Computed values

Within GGA-PBEsol, Ge2NbO8Y in I-4 (remark: doubtful) is found to have a direction-averaged hole mass m_h (harmonic mean) of 1.569 mₑ.

Within GGA-PBE, Hg2SeTe in P3m1 is found to have a volume per atom of 34 Å^3/atom.

InB7N8 in Cmm2 was studied in PBE+D3(BJ), where its enthalpy of formation equals -0.8 eV per atom.

BGa2Sb3 in P3m1 was studied in GGA-PBEsol, where its volume per atom equals 25 Å^3/atom.

Within GGA-PBE, the magnesium iron oxide MgFeO2 in P4/mmm is found to have an enthalpy of formation of -1.6 eV per atom.

Within GGA-PBEsol, Cs2TiCl6 in Fm-3m (at 6 GPa) is found to have a volume per atom of 23 Å^3/atom. In the lab, Cs2TiCl6 (Fm-3m) at ambient pressure shows a volume of 29.64 Å³/atom (diffraction).

the yttrium cobalt germanide YCoGe in Pnma was studied in GGA-PBE, where its enthalpy of formation equals -0.7 eV per atom.

B2 NiAl in Pm-3m (-0.75% biaxial strain in the (001) plane) was studied in EAM (force field), where its volume per atom equals 11 Å^3/atom. Experiment gives unstrained NiAl (Pm-3m) a volume of 11.96 Å³/atom (diffraction).